Calculated properties

PtCu (space group #187) was studied in MACE-MPA-0 (machine-learned potential), where its cell volume per atom equals 14.0 Å³ per atom.

Within DFT (PBE), delafossite AgCoO2 (space group #166) is found to have a cell volume per atom of 11.0 Å³ per atom.

Within DFT (PBEsol), SrSc2ZrO6 (space group #123) (at 3 GPa) is found to have a cell volume per atom of 12.2 Å³ per atom.

Within DFT (PBEsol), Cr3Fe3Sn2 (space group #187) is found to have a cell volume per atom of 13.6 Å³ per atom.

CoGe2 (space group Cmce) was studied in MACE-MPA-0 (machine-learned potential), where its cell volume per atom equals 14.6 Å³ per atom.

Within revPBE, Pd3Hg (space group #221) is found to have a cell volume per atom of 17.0 Å³ per atom.

Within PET-OMat-S (machine-learned potential), Ti2S3O (space group #38) (-0.8% uniaxial strain along [010]) is found to have a cell volume per atom of 16.9 Å³ per atom.

TiRuTe (space group F-43m) was studied in rSCAN, where its cell volume per atom equals 18.9 Å³ per atom.

Within DFT (PBEsol), W8CoNiSi2 (space group #89) is found to have a cell volume per atom of 14.1 Å³ per atom.

Sn2ZnS3 (space group #164) was studied in PET-OMAD-S (machine-learned potential), where its cell volume per atom equals 20.7 Å³ per atom.

Within DFT-LDA, NbMoN2 (space group #164) (-1% uniaxial strain along [0001]) is found to have a cell volume per atom of 10.0 Å³ per atom.

CsCl-type CsBr was studied in SCAN, where its cell volume per atom equals 39.8 Å³ per atom.

Ga4Al2P5As (space group Pmm2) (at 1 GPa) was studied in MACE-MPA-0+D3(BJ) (machine-learned potential), where its cell volume per atom equals 20.4 Å³ per atom.

Within PBE+D3(BJ), cubic SrF2 (space group Fm-3m) is found to have a cell volume per atom of 16.4 Å³ per atom. When it is measured, the volume is 15.54 Å³/atom (diffraction).

Within rigid-ion Morse (force field), TiSi2O6 (space group #21) (C222 order with 67% unlike pairs) is found to have a cell volume per atom of 15.5 Å³ per atom.

PbHgS2 (space group #156) was studied in rev-vdW-DF2, where its cell volume per atom equals 30.5 Å³ per atom.

Ga7YP8 (space group P3m1) was studied in DFT (PBE), where its cell volume per atom equals 22.1 Å³ per atom.

Within PBE+D3(BJ), TiCl2 (space group #164) is found to have a cell volume per atom of 19.0 Å³ per atom.

Within PBE+D3(BJ), NbTiS4 (space group #187) is found to have a cell volume per atom of 18.5 Å³ per atom.

skutterudite IrSb3 (-0.8% uniaxial strain along [111]) was studied in DFT (PBEsol), where its cell volume per atom equals 24.9 Å³ per atom. Experimentally, unstrained IrSb3 (Im-3) has a volume of 24.76 Å³/atom (diffraction).

TiWAl6 (space group #123) (-1.6% biaxial strain in the (001) plane) was studied in PW91, where its cell volume per atom equals 15.1 Å³ per atom.

Ba2FeNbO6 (space group #123) (-1% biaxial strain in the (110) plane) was studied in DFT (PBEsol) (remark: not the ground state), where its cell volume per atom equals 13.0 Å³ per atom.

Within DFT (PBEsol), Ba2ZrSnO6 (space group P4/mmm) (+1% uniaxial strain along [110]) is found to have a cell volume per atom of 14.4 Å³ per atom.

W3CrO12 (space group #123) was studied in DFT (PBE), where its cell volume per atom equals 13.6 Å³ per atom.

Within PBE+D3, B1 CaS (at 6 GPa) is found to have a cell volume per atom of 21.0 Å³ per atom. As measured, CaS (Fm-3m) at ambient pressure has a volume of 23.03 Å³/atom (diffraction).

Within SevenNet-l3i5 (machine-learned potential), Ni3Sb2PCl (space group C2) (-1% uniaxial strain along [001]) is found to have a cell volume per atom of 17.5 Å³ per atom.

Within rigid-ion Morse (force field), Li8GeO6 (space group #185) is found to have a cell volume per atom of 9.6 Å³ per atom. Measurements on it find a volume of 9.37 Å³/atom (diffraction).

TiMoS2Se2 (space group P-6m2) was studied in PBE+D3(BJ), where its cell volume per atom equals 18.8 Å³ per atom.

CsCl-type FeCo was studied in r2SCAN meta-GGA, where its cell volume per atom equals 11.4 Å³ per atom. When it is measured, the volume is 11.66 Å³/atom (diffraction).

Within PET-OMAD-S (machine-learned potential), Cu8SbAs3 (space group Amm2) (-1% biaxial strain in the (010) plane) is found to have a cell volume per atom of 14.1 Å³ per atom.

Within DFT (PBEsol), PdNi3Ge4 (space group #6) (at 5 GPa) is found to have a cell volume per atom of 13.4 Å³ per atom.

Within DFT (PBE), Sc5AlN6 (space group #12) (-1% uniaxial strain along [100]) is found to have a cell volume per atom of 11.0 Å³ per atom.